Simulation summary

| Compound | Symmetry | Case | Theory | Volume [Å³/atom] | experiment |
|---|---|---|---|---|---|
| zirconium sulfide ZrS | P4/nmm | - | GGA-PBEsol | 17.3 | volume = 19.88 Å³/atom (diffraction) |
| intermetallic Ta<sub>5</sub>Cr | C2/m | under uniaxial strain of -2% in the [001] direction | HSEsol | 16.6 | - |
| intermetallic MoNi<sub>2</sub> | P6/mmm | - | HSE06 | 11.8 | - |
| MgTaRh2 | Fm-3m | - | rev-vdW-DF2 | 15.5 | - |